DFT results

fluorite-type CoSi2 in Fm-3m, no. 225, biaxially strained by -0.8% in the (110) plane | DFT-LDA | atomic volume: 12.2 Å³/atom [experimental value: unstrained CoSi2 (Fm-3m): volume 12.87 Å³/atom (diffraction)]
Sc2Te3, sheet | r2SCAN meta-GGA (remark: without LO-TO splitting) | highest Γ-point phonon frequency: 252 cm⁻¹
W3NbS8 in P-6m2, no. 187 | AM05 (remark: doubtful) | electronic DOS in a window of about ±0.4 eV centered on the Fermi energy: 0.186 states/eV per atom
GaAl2PAs2 in P3m1, no. 156 | GW (G0W0 from LDA) | computed smallest valence-to-conduction band gap at the same k-point: 1.957 eV
TiSi in Cmmm, -1.5% biaxial strain in the (001) plane | PET-OMAD-S (machine-learned potential) | atomic volume: 13.8 Å³/atom
ordered Cd0.25Hg0.25Zn0.5S in P3m1, no. 156, ordered, space group P3m1, 40% unlike pairs | Stillinger-Weber (force field) | total energy minus that of the P3m1 configuration in which 20% of pairs are unlike: 0.040 meV/atom
ordered Sn0.5Si0.5O2 in P2, no. 3 | r2SCAN meta-GGA | mh* (harmonic average over directions): 5.657 m₀
GeS2 in P42/nmc, no. 137 | r²SCAN+D3(BJ) (remark: doubtful: it includes the strain energy of another functional's geometry) | formation energy: -0.44 eV/atom [experimental value: GeS2 (P21/c): formation enthalpy -125 kJ/mol (at 298 K, by fluorine bomb calorimetry)]